Ba3BeMn2O6 [C2, No. 5] | r2SCAN meta-GGA | volume 15.8 Å³ per atom
F5KTi [Imma, No. 74] | r2SCAN meta-GGA | net magnetic moment 0.00 μB per atom
CmBO3 [R-3c, No. 167] | r²SCAN+rVV10 | volume 12.9 Å³ per atom
Zr5Nb3Cd2Al4 [Pmm2] | r2SCAN meta-GGA | density 6.64 g/cm³ | energy above competing phases 45 meV/atom | cohesive energy 4.91 eV/atom | states at Fermi level 0.45 per eV per atom
Ag3Co2F7 [P1, No. 1], start: HSE06 | spin-polarised G₀W₀@HSE06 (with PBEsol+U's spin-orbit coupling added) | band gap by G0W0 from HSE06 with spin-orbit coupling 3.83 eV | splitting of the conduction edge between the spins by G0W0 from HSE06 with spin-orbit coupling 0.00 eV | margin from the conduction edge up to the lowest empty d level by G0W0 from HSE06 with spin-orbit coupling 3.03 eV
Li3PS4 [R3c, No. 161] | HSE06 hybrid DFT | computed least direct gap 3.31 eV
Lu6FeSb2 [P-62m] | r2SCAN meta-GGA | volume 25.1 Å³ per atom [observed: volume 24.87 Å³/atom (diffraction)]
ordered In0.75Ga0.25P [Pmn21, No. 31] | r2SCAN meta-GGA | net magnetic moment 0.00 μB per atom
Br6NaU2 [P-3, No. 147] | the learned potential PET-OMATPES, at its own relaxed structure and not DFT's | volume in a learned potential, at its own relaxed structure 28.94 Å³ per atom | formation energy in a learned potential, at its own relaxed structures -1.644 eV per atom | energy above rivals in a learned potential, at its own relaxed structures 102 meV per atom
IrRhSi2Y [P4/nmm, No. 129] | DFT (PBE) | net magnetic moment 0.00 μB per atom
GdNi4Si [Cmmm, No. 65] | r2SCAN meta-GGA | computed band gap 0.00 eV
Li3S4Ta [Pmn21, No. 31] | G0W0 with the Bethe-Salpeter equation (from r²SCAN) | computed optical gap by G0W0 and the Bethe-Salpeter equation 3.50 eV | energy of the lowest direct exciton by G0W0 and the Bethe-Salpeter equation 3.57 eV | computed binding energy of the exciton that the optical gap counts 1.25 eV
Bi2MnRh [P-3m1, No. 164] | r²SCAN+rVV10 (remark: the magnetic order is undecided) | net magnetic moment 0.00 μB per atom
K4O3Rb2 [C2/m, No. 12] | PBE-1/2 | band gap in PBE-1/2 4.25 eV
LiZrNF2 [R3m] | rev-vdW-DF2 | computed excess of a free layer's least direct gap over its band gap 0.25 eV | depth of a free layer's highest filled level below the vacuum's 7.19 eV | step in the vacuum level across a free layer 1.06 eV | computed excess of a free layer's band gap over the crystal's -0.11 eV | net moment of a free layer 0 μB per nm²
BLaN2 [I4/mcm, No. 140] | HSE06 hybrid DFT | computed least direct gap 2.62 eV | density 5.53 g/cm³
cubic CsFeO2 | r2SCAN meta-GGA | density 4.79 g/cm³ | cohesive energy 4.53 eV/atom
KLiO2 [C2] | r2SCAN meta-GGA | formation energy -1.31 eV per atom
EuBO3 [R-3c] | PBEsol with Hubbard-I f levels | computed gap in the Hubbard-I limit, where it is zero or a 4f level sets it 3.1 eV
NbO4Tc [Pc, No. 7] | r2SCAN meta-GGA | largest atomic moment 1.09 μB | magnetisation 0.00 T | lead of parallel spins over the best other order -167 meV per magnetic atom
F2Mg [I41/amd, No. 141] | HSE06 hybrid DFT | volume 12.1 Å³ per atom [observed: F2Mg (P42/mnm): volume 10.87 Å³/atom (diffraction)]
CdO4S [Cmcm, No. 63] | HSE06 hybrid DFT | net magnetic moment 0.00 μB per atom
AuCa2LiN2 [P42/mnm, No. 136] | r2SCAN meta-GGA | volume 16.1 Å³ per atom
B6Mg5O14 [P-1, No. 2] | r2SCAN meta-GGA | mean linear thermal expansion at 300 K in the full quasi-harmonic approximation by r2SCAN 10.1 10⁻⁶/K | share of the positive part of the expansion at 300 K that modes with a negative Grüneisen parameter cancel, by r2SCAN 0.0 %